DFT results

[GGA-PBE] Mg2HgZnTe4 (No. 160), (11-20) slab, 4.6 Å thick film: mean distance to the nearest neighbour = 2.701 Å, distance between the film's outermost nuclei = 2.993 Å, shortest distance between two atoms = 2.600 Å
[r²SCAN] V2Mo8Ge3Si3 (No. 5): volume = 14.3 Å³/atom
[PBE+D3(BJ)+SOC] fcc Cd: density of states within about 0.2 eV of the Fermi level = 0.395 states/eV per atom
[vdW-DF-cx] AuPS4 (No. 82), (100) slab, 9.8 Å thick film: ionization energy = 5.95 eV
[MACE-MPA-0 (machine-learned potential)] Na2Zn (I4/mcm) (remark: doubtful: it relaxed to a cell whose proportions differ from the given one's by over 8%): energy of formation = 0.01 eV/atom
[rev-vdW-DF2] HfTiN2Cl2 (No. 11): calculated band gap = 1.15 eV
[SevenNet-l3i5 (machine-learned potential)] Ca4Al6O13 (No. 217): energy of formation = -3.05 eV/atom
[rev-vdW-DF2] Mn2P2S3Te3 (Cm): net moment = 0.90 μB/atom
[MACE-MPA-0 (machine-learned potential)] Cs2Pd2PtSe4 (No. 69): bulk modulus = 19 GPa
[GGA-PBEsol] MgCdHgZnS4 (P3): hole mass (harmonic mean over directions) = 0.362 m_e, energy of mixing from MgCd2ZnS4 and MgHg2ZnS4 in the P3m1 structure = 0.079 meV/atom
[GGA-PBEsol] 3C-GaP, (110) slab, 7.8 Å thick film: ionization energy = 5.25 eV; vs experiment: ionisation energy 5.95 eV ((110) face)
[PET-OMAD-S (machine-learned potential)] GeSi4C (No. 156), Al atom occupying a Ge lattice site, 1 out of 4: substitution energy = 0.30 eV